Computed values

DFT-HSE06 gives Sc5Hf3As8 in R-3m a volume of 20.0 Å³/atom. PET-OMat-S (machine-learned potential) gives Sr2Pd2Al in Fdd2 a volume of 25.1 Å³/atom. Experimentally, it has a volume of 24.52 Å³/atom (293 K, diffraction). SevenNet-0 (machine-learned potential) predicts that Ru6AgCu in C2/m (remark: doubtful: it relaxed to a cell whose proportions differ from the given one's by over 8%) has a volume of 14.6 Å³/atom. DFT-PBEsol predicts that In5As4Sb in R-3m has a volume of 23.6 Å³/atom.